First-principles data

Hf2PtS5Se, nanosheet, uniaxial strain of +2% in the sheet plane, transverse to the shortest primitive vector | HSE06@PBE | calculated smallest direct gap: 2.076 eV
Mg6CdZnO8 [#123] | HSE06@PBE | calculated smallest direct gap: 4.463 eV
wurtzite AlN | GW (G0W0@PBE) | calculated smallest direct gap: 5.648 eV [measured: band gap = 6.2 eV (wurtzite, 300 K, direct)]
MoAsF [R3m], +2.25% uniaxial strain along [1-100] | GW (G0W0@PBE) | calculated smallest direct gap: 1.786 eV
ordered Sc0.5Ga0.5N [#166] | MS2 | calculated smallest direct gap: 3.177 eV
TiSi2O6 [#21], +2% [100] uniaxial strain | HSE06 hybrid DFT | calculated smallest direct gap: 6.106 eV
BaSrTi2O6 [P4/mmm] | HSE06 hybrid DFT | calculated smallest direct gap: 3.345 eV [measured: BaSrTi2O6 (alloy, Pm-3m): smallest direct gap = 3.96 eV (film, optical transmittance)]
Zr3Ge3N8 [#44], +1% [001] uniaxial strain | DFT (PBEsol) | calculated smallest direct gap: 1.010 eV
SnWO5 [Pm], -1.2% uniaxial strain along [100] | DFT (PBEsol) (remark: doubtful: the gap is so narrow that the bands may be crossed or inverted) | calculated smallest direct gap: 0.653 eV
SnSiGe2O8 [#2] | DFT (PBEsol) | calculated smallest direct gap: 1.236 eV
ScBiAlInO6 [R3] | r2SCAN meta-GGA | calculated smallest direct gap: 3.565 eV
In2Ga2SSe3, sheet | DFT (PBEsol) | calculated smallest direct gap: 1.860 eV